Computed values

Crystal; Space group; System; Method; Remark; Result; observed
Au2 Ni1 O4; I41/a, #88; -; PET-OMAD-S (machine-learned potential); -; volume 11.6 Å³ per atom; -
monoclinic InSe; C2/m, #12; -; PET-OMat-S+D3(BJ) (machine-learned potential); -; bulk modulus 26 GPa; bulk modulus = 44 GPa (equation-of-state fit)
Al3 Zr4; P6/mmm, #191; +1.2% (0001) biaxial strain; DFT (PBE); -; "density of states within about 0.2 eV of the Fermi level 0.504 states/eV per atom; energy relative to the unstrained cell 3.672 meV/atom; mean in-plane stress, positive in tension 2.654 GPa"; -
4H-Au; -; -; EAM (force field); -; volume 17.0 Å³ per atom; Au (Fm-3m): volume = 16.96 Å³/atom (diffraction)
Cr3 N1 Pd1; Pm-3m, #221; -; DFT (PBEsol); doubtful; "Poisson's ratio (Hill average) 0.271; longitudinal speed of sound in a polycrystal 7.621 km/s; transverse speed of sound in a polycrystal 4.270 km/s; elastic Debye temperature 639.0 K"; -
Heusler AuCuZn2; Fm-3m; -; r2SCAN meta-GGA; -; volume 14.1 Å³ per atom; volume = 14.38 Å³/atom (diffraction)
RuNbO4; Cmmm; -; PW91; -; volume 11.5 Å³ per atom; -
CrNiTe2; P-3m1; +3% uniaxial strain along [11-20], other dimensions held; DFT (PBEsol); -; net magnetic moment 0.68 μB per atom; -
Cu1 I1 P1 Zn1; Pmm2, #25; P = 1 GPa; r2SCAN meta-GGA; -; "lattice constant a 3.684 Å; lattice constant b 4.071 Å; lattice constant c 6.131 Å; density 5.180 g/cm³; mean distance to the nearest neighbour 2.365 Å"; -
Mg1 Pb3 S5 Sn1; I4mm, #107; P = 2 GPa; DFT (PBEsol); -; "lattice constant a 4.051 Å; lattice constant c 28.38 Å; density 6.596 g/cm³; mean distance to the nearest neighbour 2.688 Å; mean distance from the Mg site to its 6 nearest neighbours 2.744 Å"; -
Al1 In2 O6 Sc1; Cm, #8; +2% (010) biaxial strain; r²SCAN+D3(BJ); -; "hole mass (harmonic mean over directions) 2.573 m_e; energy relative to the unstrained cell 9.895 meV/atom; mean in-plane stress, positive in tension 6.657 GPa"; -
In3GaSb4; Cm; -; DFT (PBE); -; "lattice constant a 15.31 Å; lattice constant b 4.616 Å; lattice constant c 8.005 Å; density 5.371 g/cm³; mean distance to the nearest neighbour 2.784 Å; β of the conventional cell 99.96 °"; -
ordered SnSe1.25S0.75; Cm, #8; -0.5% axial strain in the [100] direction; DFT (PBE); -; volume 26.7 Å³ per atom; -
CaCoSi2O6; C2/c; +2% uniaxial strain along [010]; r2SCAN meta-GGA; -; net magnetic moment 0.30 μB per atom; -
Hf1 N3 Ta2; P-6m2, #187; -; PET-OMat-S (machine-learned potential); -; lowest optical phonon at the zone centre (negative if imaginary) 57.86 cm⁻¹; -
B2 RuAl; -; +2.4% axial strain in the [110] direction; PET-MAD-S 1.6 (machine-learned potential); without LO-TO splitting; highest zone-center phonon frequency 332 cm⁻¹; -
GaAl2PAs2; Cm; -1.5% biaxial strain in the (001) plane; DFT (PBEsol); -; "longest distance from P to its first shell of neighbours 2.370 Å; strain normal to the (001) plane 1.214 %"; -
fluorite-type SiO2; -; -; RPBE; doubtful: it includes the strain energy of another functional's geometry; energy relative to the anatase structure 1033 meV/atom; -
Cd3SeTe2; Imm2; -; HSE06@PBE; -; computed band gap 1.27 eV; -
F1 Hf1 N1; F-43m, #216; -3.6% axial strain along [111] at fixed cross-section; AM05; -; computed smallest direct gap 4.246 eV; -
SbGaS3; R3c; at 0.5 GPa; r²SCAN+D4; -; computed smallest direct gap 1.042 eV; -
ordered ScIn0.5Al0.5O3; R3, #146; -; DFT (PBE); -; volume 11.3 Å³ per atom; -
Ge2 Ta1 W1; R-3m, #166; -; DFT (PBE); -; volume 17.7 Å³ per atom; -
ordered W0.5Mo0.5SSe; P3m1, #156; +3% (0001) biaxial strain; GFN1-xTB (tight binding); -; computed smallest direct gap 0.966 eV; W0.5Mo0.5SSe (alloy, P63/mmc): optical gap = 1.74 eV (nanostructure, UV-Vis absorbance)
Hg1 Pb1 Te2; R-3m, #166; -; DFT-LDA; -; "density of states within about 0.2 eV of the Fermi level 0.373 states/eV per atom; mean Fermi velocity 6.559 10⁵ m/s"; -
Ga1 O6 Ta1 Ti1; P42nm, #102; -; DFT (PBE); -; mean electron effective mass 1.03 electron masses; -
YbYH2O4; Pm; -; DFT (PBEsol); -; "density 6.527 g/cm³; mean distance to the nearest neighbour 1.599 Å; lattice constant a 4.242 Å; lattice constant b 3.557 Å; lattice constant c 5.852 Å; β of the conventional cell 109.1 °"; -
Co1 Ir1 Ni6 Si8; Pm, #6; -; MACE-MPA-0 (machine-learned potential); -; "shear modulus (Hill average) 75.84 GPa; Young's modulus (Hill average) 198.3 GPa; Poisson's ratio (Hill average) 0.307; longitudinal speed of sound in a polycrystal 6.259 km/s; transverse speed of sound in a polycrystal 3.300 km/s; elastic Debye temperature 475.4 K"; -
Pt1 Ru5; P-6m2, #187; -; DFT (PBE); -; volume 14.1 Å³ per atom; -
Si11 Sn1; C222, #21; -; GFN1-xTB (tight binding); -; density of states within about 0.4 eV of the Fermi level 0.506 states/eV per atom; -
C3 Ge1; Imm2, #44; -; GFN1-xTB (tight binding); -; volume 8.8 Å³ per atom; -
Cd1 Nb1; Pmma, #51; -; r2SCAN meta-GGA; -; volume 19.1 Å³ per atom; -